RbK2NbO4 [I-42m]
functional: DFT-PBEsol
a-axis length: 5.923 Å
lattice parameter c: 9.970 Å
crystal density: 3.044 g/cm³
avg. NN distance r_NN: 2.169 Å

VPbO2 [R-3m], under uniaxial strain of +2% in the [1-100] direction
functional: DFT-PBEsol
a-axis length: 3.124 Å
lattice parameter c: 20.61 Å
crystal density: 8.471 g/cm³
avg. NN distance r_NN: 2.131 Å
shortest O–X distance (X in the first shell): 2.014 Å
maximum distance from O to its first-shell neighbors: 2.043 Å

GaAlAsSb [P3m1]
functional: DFT-r2SCAN
a-axis length: 4.164 Å
lattice parameter c: 6.883 Å
crystal density: 4.714 g/cm³
avg. NN distance r_NN: 2.515 Å

Mg3BN3 [P4/mmm], -2% biaxial strain in the (001) plane
functional: DFT-r2SCAN
a-axis length: 3.015 Å
lattice parameter c: 7.906 Å
crystal density: 2.905 g/cm³
avg. NN distance r_NN: 1.748 Å
shortest B–X distance (X in the first shell): 1.338 Å
maximum distance from B to its first-shell neighbors: 1.338 Å
observed: Mg3BN3 (tetragonal, high-pressure phase): density = 2.8 g/cm³ (calculated from lattice parameters)

CuZn2Al [Pmmn]
functional: DFT-r2SCAN
a-axis length: 4.150 Å
lattice parameter b: 5.211 Å
lattice parameter c: 5.075 Å
crystal density: 6.696 g/cm³
avg. NN distance r_NN: 2.578 Å

ordered In0.75Ga0.25Te [Cmcm]
functional: DFT-HSE06
a-axis length: 12.18 Å
lattice parameter b: 7.012 Å
lattice parameter c: 12.16 Å
crystal density: 5.915 g/cm³
avg. NN distance r_NN: 2.861 Å

ordered Cd0.2Hg0.6Zn0.2S [R3m], under 2 GPa
functional: DFT-r2SCAN
a-axis length: 4.046 Å
lattice parameter c: 50.38 Å
crystal density: 6.555 g/cm³
avg. NN distance r_NN: 2.458 Å
shortest Cd–X distance (X in the first shell): 2.500 Å
maximum distance from Cd to its first-shell neighbors: 2.505 Å

HgSnS [P21/m]
functional: DFT-PBEsol
a-axis length: 6.272 Å
lattice parameter b: 3.986 Å
lattice parameter c: 6.827 Å
crystal density: 7.480 g/cm³
avg. NN distance r_NN: 2.742 Å
average distance from Hg to its 6 nearest neighbors: 3.082 Å

Mg2CoZn3 [R-3m]
functional: DFT-r2SCAN
a-axis length: 5.022 Å
lattice parameter c: 12.22 Å
crystal density: 5.667 g/cm³
avg. NN distance r_NN: 2.624 Å
average distance from Zn to its 6 nearest neighbors: 2.507 Å

Sc2AuIn [P4/mmm], under 1 GPa
functional: DFT-r2SCAN
a-axis length: 3.356 Å
lattice parameter c: 7.345 Å
crystal density: 8.065 g/cm³
avg. NN distance r_NN: 2.959 Å
shortest Sc–X distance (X in the first shell): 2.916 Å
maximum distance from Sc to its first-shell neighbors: 3.389 Å

Ta4W2Mo3 [P-3m1]
functional: DFT-r2SCAN
a-axis length: 4.538 Å
lattice parameter c: 8.376 Å
crystal density: 15.33 g/cm³
avg. NN distance r_NN: 2.735 Å

ordered PbSe0.5Te0.5 [R-3m], -3% isotropic strain within the (0001) plane
functional: DFT-r2SCAN
a-axis length: 4.360 Å
lattice parameter c: 45.37 Å
crystal density: 8.285 g/cm³
avg. NN distance r_NN: 3.130 Å
shortest Te–X distance (X in the first shell): 3.216 Å
maximum distance from Te to its first-shell neighbors: 3.219 Å

PtPdSi [F-43m]
functional: DFT-r2SCAN
a-axis length: 5.689 Å
crystal density: 11.89 g/cm³
avg. NN distance r_NN: 2.463 Å

Sr2ZnAsBi [Cmc21]
functional: DFT-r2SCAN
a-axis length: 4.475 Å
lattice parameter b: 18.77 Å
lattice parameter c: 7.407 Å
crystal density: 5.600 g/cm³
avg. NN distance r_NN: 2.791 Å
average As nearest-neighbor distance: 2.429 Å

CoPt8 [I4/mmm], at 15 GPa
functional: DFT-r2SCAN
remark: doubtful: two programs disagree under PBEsol
a-axis length: 8.166 Å
crystal density: 21.04 g/cm³
maximum distance from Co to its first-shell neighbors: 2.686 Å
(V − V_0)/V_0: -4.946 %

ScIn2AlN4 [Cmmm], -3% uniaxial strain along [001]
functional: DFT-r2SCAN
a-axis length: 6.359 Å
lattice parameter b: 9.084 Å
lattice parameter c: 3.096 Å
crystal density: 6.641 g/cm³
avg. NN distance r_NN: 2.186 Å
shortest N–X distance (X in the first shell): 2.145 Å

Rb2LaBiTe4 [P2/m]
functional: DFT-r2SCAN
a-axis length: 8.111 Å
lattice parameter b: 4.678 Å
lattice parameter c: 8.934 Å
crystal density: 5.290 g/cm³
avg. NN distance r_NN: 3.322 Å
∠(a, c) of the conventional cell: 107.6 deg

CrAlS3 [Cmc21]
functional: r²SCAN+rVV10
a-axis length: 3.596 Å
lattice parameter b: 18.40 Å
lattice parameter c: 5.832 Å
crystal density: 3.014 g/cm³
avg. NN distance r_NN: 2.267 Å
average distance from Al to its 4 nearest neighbors: 2.246 Å

Y2ZnNi3 [R-3m]
functional: DFT-PBEsol
a-axis length: 5.175 Å
lattice parameter c: 12.07 Å
crystal density: 7.462 g/cm³
avg. NN distance r_NN: 2.645 Å

NbAsP [P-1]
functional: DFT-r2SCAN
a-axis length: 3.345 Å
lattice parameter b: 4.845 Å
lattice parameter c: 7.058 Å
crystal density: 6.381 g/cm³
avg. NN distance r_NN: 2.552 Å
average distance from Nb to its 11 nearest neighbors: 2.806 Å

InB3Sb2As2 [Amm2]
functional: DFT-r2SCAN
a-axis length: 3.653 Å
lattice parameter b: 7.759 Å
lattice parameter c: 11.00 Å
crystal density: 5.757 g/cm³
avg. NN distance r_NN: 2.243 Å
shortest In–X distance (X in the first shell): 2.503 Å

Cs4RbCuO2Te [P4/mmm]
functional: DFT-HSE06
a-axis length: 5.986 Å
lattice parameter c: 9.306 Å
crystal density: 4.184 g/cm³
avg. NN distance r_NN: 2.690 Å
shortest Cu–X distance (X in the first shell): 1.799 Å
maximum distance from Cu to its first-shell neighbors: 1.799 Å

MgV2S6 [C2/m], +3% isotropic strain within the (001) plane
functional: DFT-r2SCAN
a-axis length: 12.15 Å
lattice parameter b: 4.320 Å
lattice parameter c: 8.357 Å
crystal density: 2.459 g/cm³
avg. NN distance r_NN: 2.201 Å
shortest S–X distance (X in the first shell): 2.072 Å

HgB2C8N8 [P-3m1], -1.5% biaxial strain in the (0001) plane
functional: HSE06+D3
a-axis length: 7.714 Å
lattice parameter c: 6.032 Å
crystal density: 2.299 g/cm³
avg. NN distance r_NN: 1.258 Å
shortest N–X distance (X in the first shell): 1.148 Å
maximum distance from N to its first-shell neighbors: 1.153 Å
observed: unstrained HgB2C8N8 (P-3m1): a = 7.817, c = 6.017 Å